Computed values

Ga₂KNaO₄ (P1) by DFT-PBE (remark: doubtful: it includes the strain energy of another functional's geometry) => energy relative to the C2/m order 1.104 meV/atom
Al₂Ga₄N₃PSb₂ (Pm), +2.4% strain along [001], no Poisson relaxation by DFT-PBEsol (remark: doubtful) => energy relative to the unstrained cell 4.717 meV/atom
Hf₃S₅Se₃Zr (Cm) by PET-OMat-S+D3(BJ) (machine-learned potential) (remark: without LO-TO splitting) => highest zone-center phonon 325 cm⁻¹
NbRu₄TaTi₂ (P4/mmm) by DFT-r2SCAN => volume 15.1 Å³ per atom
Al₃O₄ (Imma) by DFT-PBE => lowest optical phonon at the zone centre (negative if imaginary) -289.5 cm⁻¹
AlN₂Sc (P4/mmm), -2% equibiaxial strain in (110) by DFT-r2SCAN => theoretical smallest direct gap 1.098 eV
ThCr2Si2-type Co₂LaP₂ (I4/mmm) by DFT-r2SCAN => density of states at the Fermi level 0.593 states/eV per atom, spin polarisation near the Fermi level 30.14 %, largest spin moment on one atom 0.641 μB; vs expt.: ordered moment 0.46 μB (single crystal, for Co, 2 K, spontaneous magnetisation per Co)
λ-Ta2O5 (Pbam), at 10 GPa by HSE06@PBE => theoretical smallest direct gap 4.140 eV; vs expt.: Ta2O5 (Amm2) at ambient pressure: band gap 4.0 eV (powder, diffuse reflectance)
AlGaNP (P3m1) by DFT-PBEsol => formation energy -0.41 eV per atom
L10 CuNi, +1.5% equibiaxial strain in (100) by DFT-PBE (remark: doubtful) => density of states within about 0.2 eV of the Fermi level 1.207 states/eV per atom, mean in-plane stress, positive in tension 4.327 GPa
B₇ReY₃ (Cmcm) by DFT-PBEsol => volume 11.6 Å³ per atom; vs expt.: volume 11.86 Å³/atom (diffraction)
TaNbAl4 (P2) by DFT-PBEsol => formation energy -0.17 eV per atom